{"formula": "BaCuBr3", "sg": "P21/c", "xc": "r2SCAN+rVV10", "volume [Å³ per atom]": 29}
{"formula": "Ti4Ge2CO", "sg": "P-3m1", "xc": "r²SCAN", "resistivity times mean free path along worst axis [×10⁻¹⁶ Ω m²]": 27.3}
{"formula": "Sc4Ir2In5", "sg": "P2/m", "xc": "r²SCAN", "resistivity times mean free path along worst axis [×10⁻¹⁶ Ω m²]": 26.6}
{"formula": "Ba8PdAg2Au", "sg": "P2/m", "xc": "r²SCAN", "states at the Fermi level [per eV per atom]": 0.86}
{"formula": "K3PuO4(OH)2·2H2O", "sg": "P21/c", "xc": "r2SCAN+U", "mean Bader charge (K) [e]": 0.88, "mean Bader charge (Pu) [e]": 2.76, "mean Bader charge (O) [e]": -1.13, "mean Bader charge (H) [e]": 0.61}
{"formula": "ordered Cs1.5K0.5SeO3", "sg": "P-3m1", "xc": "r2SCAN shifted to the HSE06 gap", "refractive index at long wavelengths": 1.67, "electronic permittivity": 2.79, "refractive index at 589 nm": 1.69, "birefringence at long wavelengths": 0.078, "birefringence at 589 nm": 0.083, "Abbe number": 42}
{"formula": "Tl4WO5", "sg": "I4/m", "xc": "r²SCAN", "field gradient Vzz (Tl) [×10²¹ V/m²]": 8.72, "field gradient's asymmetry (Tl)": 0.40, "field gradient Vzz (W) [×10²¹ V/m²]": 24.2, "field gradient's asymmetry (W)": 0.00}
{"formula": "Rh2NbGe", "sg": "I4/mmm", "xc": "r²SCAN", "mean Bader basin volume (Rh) [Å³]": 15.9, "mean Bader basin volume (Nb) [Å³]": 12.5, "mean Bader basin volume (Ge) [Å³]": 14.6}
{"formula": "Ca2PdIn", "sg": "P4/mmm", "xc": "r²SCAN", "nearest neighbours (Ca–Pd) [Å]": 3.06, "nearest neighbours (Ca–In) [Å]": 3.32}
{"formula": "Zr4PdPt", "sg": "Cmmm", "xc": "r²SCAN", "plasma frequency [eV]": 4.15, "rms Fermi velocity [×10⁵ m/s]": 5.17, "resistivity times mean free path [×10⁻¹⁶ Ω m²]": 15.4, "lowest plasma frequency [eV]": 3.85, "highest plasma frequency [eV]": 4.55, "resistivity times mean free path along best axis [×10⁻¹⁶ Ω m²]": 13.3}
{"formula": "Ba4Bi3F17", "sg": "P1", "xc": "r²SCAN", "electron effective mass [electron masses]": 16.00}
{"formula": "ordered AgGa0.5Al0.5S2", "sg": "I-4", "xc": "r²SCAN", "bulk over shear modulus": 3.42, "longitudinal sound speed [km/s]": 4.74, "transverse sound speed [km/s]": 2.18, "mean sound speed [km/s]": 2.45, "Debye temperature [K]": 263, "minimum lattice thermal conductivity [W/(m K)]": 0.66}
{"formula": "BaZn2Ge2", "sg": "P4/nmm", "xc": "r²SCAN", "plasma frequency [eV]": 4.84, "rms Fermi velocity [×10⁵ m/s]": 8.79, "resistivity times mean free path [×10⁻¹⁶ Ω m²]": 20.6, "lowest plasma frequency [eV]": 2.06, "highest plasma frequency [eV]": 5.75, "resistivity times mean free path along best axis [×10⁻¹⁶ Ω m²]": 15.3}
{"formula": "Ba2UPuO6", "sg": "I4/m", "xc": "r2SCAN+U", "remark": "One compound that might be among its lowest competing phases, Ba17U11O42 (from the Materials Project, space group P-1, with 70 atoms in its primitive cell), went uncalculated, so the energy above the hull may be too low", "energy above hull [meV/atom]": 0.0}
{"formula": "Cs2AcBiSe4", "sg": "P2/m", "xc": "r2SCAN+rVV10", "hole mass (at 3° from a) [m_e]": 0.41, "hole mass (along b) [m_e]": 2.4, "hole mass (at 3° from the normal to the ab plane) [m_e]": 2.4}
{"formula": "Ag3Cr2O8", "sg": "Cmce", "xc": "r²SCAN", "magnetic moment [μB per atom]": 0.1}